Simulation summary

crystal & space group & system & theory & result & measured \\
\hline
Sb2As & P-3m1 & - & r2SCAN+rVV10 & ρ 6.87 g/cm^3; energy relative to competing phases 84 meV per atom; E_coh per atom 2.81 eV per atom; total density of states (TDOS) at EF 0.44 per eV per atom & - \\
AlTi4N5 & I4/mmm & (110) surface & r2SCAN & work function φ 2.75 eV & - \\
HfBeB & P-6m2 & - & r2SCAN & ρ 9.76 g/cm^3; energy relative to competing phases 8 meV per atom; E_coh per atom 6.11 eV per atom; total density of states (TDOS) at EF 0.30 per eV per atom & - \\
zinc-blende AlAs & - & - & first-order quasi-harmonic phonons in HSE06 (with r2SCAN's k-mesh correction) & quasi-harmonic atomic volume at 300 K (HSE06) 23.09 Å^3/atom; proportion of the positive thermal expansion contribution cancelled by negative-Grüneisen phonons at 300 K in HSE06 26 % & volume = 22.67 Å³/atom (diffraction) \\
W2SeS3 & P63/mmc & - & r2SCAN+D4 & ρ 7.95 g/cm^3; energy relative to competing phases 1 meV per atom & - \\
AgCuCo2O4 & R-3m & - & Meep, on r2SCAN+U with the gap of HSE06 & 248 nm extinction ratio as a wire-grid polarizer 49.6 dB; WGP transmittance at 248 nm 40 % & - \\
AgCuSc2Te4 & P3m1 & temperature: 900, bands: hse06, carriers: electrons, doping: 19 & AMSET without the carriers' screening of phonons (r2SCAN's bands fitted to HSE06's, with spin-orbit coupling) & AMSET-calculated electron mobility μe at 900 K 11 cm2/V·s; AMSET electron mobility along the second-best axis at 900 K 16 cm2/V·s; fraction of electron scattering due to polar phonons in the pure crystal at 900 K 91 %; electron POP scattering rate at 900 K (undoped crystal) 183.3 per ps; AMSET-calculated mobility at 900 K for an electron concentration of 10¹⁹ cm⁻³ 10 cm2/V·s; electrical conductivity at an electron concentration of 10¹⁹ cm⁻³ and 900 K (AMSET) 18 S/cm & - \\
InS & Immm & - & HSE06 with spin-orbit coupling where it matters, averaged at 300 K, over all directions & ⟨mh*⟩ (HSE06) 1.23 m₀ & - \\